When hafnon (HfO4Si) ([001] axis strained uniaxially by +0.5%) is calculated with hybrid DFT (HSE06), the V/N is 11 Å³ per atom. In experiments on unstrained HfO4Si (I41/amd), the volume is 10.73 Å³/atom (diffraction).

When C6H4N2O4 (No. 14) (external pressure of 3 GPa) is calculated with r2SCAN+D3(BJ), the V/N is 9 Å³ per atom. When C6H4N2O4 (P21/c) at ambient pressure is measured, the volume is 10.37 Å³/atom (90 K, diffraction).

When BaLaN (No. 129) is calculated with MACE-MPA-0 (machine-learned potential), the V/N is 35 Å³ per atom.

When hcp Cd is calculated with PET-OMAD-S (machine-learned potential), the V/N is 21 Å³ per atom. In experiments on Cd (P63/mmc), the volume is 21.59 Å³/atom (diffraction).

We ran MS1 on Cl3Na (No. 166) ([1-100] axis strained uniaxially by +1%) (remark: doubtful: the cells may differ in a second way, such as a distortion that only some of them made, so their differences needn't come from the stated change) and found that its V/N is 29 Å³ per atom.

We ran DFT (r2SCAN) on BaSe2S (P-421m) and found that its V/N is 28 Å³ per atom.

When Pt5CuSi (P4/mmm) is calculated with hybrid DFT (HSE06), the V/N is 15 Å³ per atom.

We ran SevenNet-0 (machine-learned potential) on AgMg4Pd2Rh (No. 166) and found that its V/N is 17 Å³ per atom.

When 84R-CSi is calculated with GFN1-xTB (tight binding), the V/N is 11 Å³ per atom. Experiment gives CSi (R3m) a volume of 10.34 Å³/atom (diffraction).

We ran MACE-MPA-0 (machine-learned potential) on Ta3W2Mo3 (Pmmm) (+2% biaxial strain in the (001) plane) and found that its V/N is 17 Å³ per atom.

We ran DFT-PBEsol on ordered Hf0.5Zr0.5Ga (No. 5) (biaxial ε∥ = -4.5%, (100) plane) and found that its V/N is 17 Å³ per atom.

When AlFe3V2 (No. 123) is calculated with WC, the V/N is 11 Å³ per atom.

We ran r2SCAN+D3(BJ) on AsS (No. 15) and found that its V/N is 25 Å³ per atom. In the lab, AsS (C2/c) shows a volume of 25.36 Å³/atom (diffraction).

We ran r2SCAN+rVV10 on Ba2HO3V (No. 71) (external pressure of 6 GPa) and found that its V/N is 14 Å³ per atom.

When Y2RePt3Si4 (P-4m2) is calculated with MS0, the V/N is 17 Å³ per atom.

We ran HISS on PbTiH4 (R-3m) and found that its V/N is 11 Å³ per atom.

We ran DFT (r2SCAN) on HfZr2Zn3 (I4/mmm) (I4/mmm order with 56% unlike pairs) and found that its V/N is 18 Å³ per atom.

When Cd3S4Sn (No. 6) is calculated with DFT (LDA), the V/N is 24 Å³ per atom.

We ran DFT-PBEsol on S7Y5 (No. 12) and found that its V/N is 22 Å³ per atom.

When Nb5NiRhV (No. 25) is calculated with PET-OMat-S (machine-learned potential), the V/N is 16 Å³ per atom.

We ran DFT (LDA) on BiCl6Cs2Tl (No. 225) and found that its V/N is 34 Å³ per atom.

When Lu2Sc6SbAs7 (Imm2) (-2% uniaxial strain along [010]) is calculated with SG4, the V/N is 21 Å³ per atom.

We ran SevenNet-0 (machine-learned potential) on BaF6Re (No. 166) and found that its V/N is 15 Å³ per atom.

When CrLa2MgO6 (No. 148) (biaxial ε∥ = +1.6%, (0001) plane) is calculated with revTPSS, the V/N is 12 Å³ per atom.